[r2SCAN] hexagonal Ru9Mo [#187]: computed energy gap = 0.00 eV
[PET-OMat-S (machine-learned potential)] NiInSi [I4mm]: cell volume per atom = 16.4 Å³ per atom
[LDA] MnBi2Se2Te2, sheet: electron effective mass m* = 0.86 mₑ
[PBE] monoclinic Li5In3O4 [#12]: E_f = -1.18 eV atom⁻¹
[PET-MAD-S 1.6 (machine-learned potential)] TaNb5N6 [C2/m], +1% biaxial strain in the (001) plane: energy relative to the unstrained structure = 3.403 meV atom⁻¹, mean in-plane stress σ_∥ (positive = tensile) = 4.946 GPa
[PBE] AgCu7O4 [R-3m], -1.5% uniaxial strain along [1-100]: computed energy gap = 0.32 eV
[PET-OMat-S (machine-learned potential)] orthorhombic Ga3Au [#38], biaxially strained by +4.5% in the (001) plane: cell volume per atom = 19.6 Å³ per atom
[PBE] InTe, two-dimensional crystal, biaxial in-plane strain ε = +2%: VBM depth below vacuum = 5.35 eV
[PET-MAD-S 1.6 (machine-learned potential)] orthorhombic PtTiSi [#62], biaxially strained by -1% in the (010) plane: energy relative to the unstrained structure = 2.699 meV atom⁻¹, mean in-plane stress σ_∥ (positive = tensile) = -3.064 GPa
[PET-OMAD-S (machine-learned potential)] WReO6 [P4/mmm], +2% uniaxial strain along [001]: cell volume per atom = 13.7 Å³ per atom
[HSE06@PBE] cubic Zn3CdO4 [#215]: computed energy gap = 1.94 eV [measured: Zn3CdO4 (alloy, P63mc): band gap 2.46 eV (film, near-band-edge luminescence)]
[r2SCAN] 1T-FeCl2 [P-3m1]: total magnetic moment per atom = 0.00 μB/atom [measured: FeCl2 (R-3m): saturation moment per atom 1.467 μB (single crystal, in a saturating field, 4.2 K, saturation magnetisation above the metamagnetic transition)]
[MACE-MPA-0 (machine-learned potential)] tetragonal FeScRbN2 [#115] (remark: not the ground state): E_f = -0.54 eV atom⁻¹
[r2SCAN] orthorhombic Ga2MgAs2 [#65]: lattice constant a = 3.779 Å, b lattice parameter = 19.56 Å, lattice constant c = 2.774 Å, calculated density = 5.079 g/cm3, mean nearest-neighbour (NN) spacing = 2.596 Å
[PBE] orthorhombic SnGeHf2O8 [#35], pressurized to 6 GPa: longest center-to-vertex distance in the Ge coordination polyhedron = 1.936 Å, relative volume change = -2.786 %
[PET-OMat-S+D3(BJ) (machine-learned potential)] hexagonal FeNaN [#186], biaxially strained by +0.5% in the (10-10) plane: cell volume per atom = 12.6 Å³ per atom